Simulation summary

[r²SCAN+rVV10] Pb2BiAsTe2 in C2/c, neutral Te vacancy, Te-rich: formation energy = 1.75 eV
[RPBE] U in Cmcm, (001) surface (remark: on (001), with the saddle 0.94 eV below the gas): barrier to splitting gaseous N2 in RPBE = 0.00 eV
[r2SCAN] TaCd15O8Te8 in P1: volume = 24.3 Å³ per atom
[r2SCAN] ScPtIn in P-62m: net magnetic moment = 0.00 μB per atom
[r²SCAN+rVV10] NiIn3 intermetallic in P4_2/mnm: density = 8.07 g/cm³, energy above competing phases = 60 meV/atom, cohesive energy = 3.31 eV/atom, states at Fermi level = 0.42 per eV per atom
[r2SCAN] Na2ZrN2 (sodium zirconium nitride) in P-3m1: formation energy = -0.86 eV per atom
[r2SCAN] Co3Pd5 intermetallic in Cmmm: bulk modulus = 177 GPa
[rev-vdW-DF2] rhombohedral Sn2K2O3: density = 4.04 g/cm³, energy above competing phases = 14 meV/atom [expt.: density = 3.98 g/cm³ (rhombohedral)]
[r2SCAN] Ca6Sn2O in Fm-3m, (311) surface: surface energy = 0.84 J/m²
[r2SCAN] ZrNbN (zirconium niobium nitride) in P4/nmm: shear modulus = 104 GPa, Young's modulus = 268 GPa
[r2SCAN] TiErO3Cl in C2/m (remark: 4f moments left out): net magnetic moment = 0.00 μB per atom
[r2SCAN] LiTa2N3 (lithium tantalum nitride) in P6_3/mcm, neutral vacancy on the N sublattice: change of the net moment by a vacancy = 0.00 μB
[r2SCAN] Ag16Cd7TcSi8O32 in P1: shear modulus = 15 GPa, Young's modulus = 42 GPa
[LDA] AlB2-type tantalum diboride, (10-11) facet: surface energy = 2.02 J/m²
[r²SCAN+rVV10] åkermanite (dicalcium magnesium disilicate): volume = 12.6 Å³ per atom [expt.: volume = 12.82 Å³/atom (348 K, diffraction)]
[the study of adsorption in HSE06+D4 (starting from r²SCAN's structures)] LaAsO3 in P2_1/m, (11-1) facet: adsorption energy of OH by HSE06+D4 = 1.71 eV
[r²SCAN+rVV10] perovskite gadolinium scandate: density = 6.70 g/cm³, energy above competing phases = -20 meV/atom, cohesive energy = 7.28 eV/atom [expt.: density = 6.638 g/cm³ (perovskite, from unit-cell volume)]
[the study of doping limits (r²SCAN, against HSE06's band edges)] AlCuSeS in I2_12_12_1: n-type doping limit below the conduction-band bottom = 1.225 eV, p-type doping limit above the valence-band top = -0.14 eV
[r²SCAN+U] Mg2VO4 (magnesium vanadium oxide) in I4/mmm (remark: the magnetic order is undecided): net magnetic moment = 0.00 μB per atom
[r²SCAN+DMFT at 600 K with a fixed double counting, paramagnetic] Fe7InN2 (iron indium nitride) in Fm-3m, double counting: fixed, kelvin: 600: paramagnet's gap by DMFT = 0.0 eV, paramagnet's largest lasting local moment along one axis by DMFT = 2.72 μB, largest instantaneous local moment along one axis by DMFT = 2.91 μB
[DD-r²SCANH with spin-orbit coupling] HgAsO3 in P-31m: excess of the least direct gap over the band gap by DD-r2SCANH = 0.33 eV
[derived from HSE06, and from the study of doping limits (r²SCAN+rVV10, against HSE06's band edges)] SnHgCuAgTe4 in I-4: span between the two doping limits = 0.35 eV
[r2SCAN] K2Sc3Te6 in C2/m: mean surface energy of the equilibrium shape = 0.32 J/m², share of the equilibrium shape on its main form of face = 25 %, flatness of the equilibrium shape = 1.15, elongation of the equilibrium shape = 1.08, sphericity of the equilibrium shape = 0.92, formation energy of a 5 nm particle = -1.297 eV per atom
[r2SCAN] Th2HTe3 in Ibam: density = 8.17 g/cm³, energy above competing phases = 180 meV/atom, cohesive energy = 4.62 eV/atom, states at Fermi level = 0.22 per eV per atom